Ba2Mg(PO4)2 (P21/c): calculated and measured properties

Volume. Measurements give 14.52 Å³/atom (293 K, diffraction). Calculations give 14.65 Å³/atom with r2SCAN.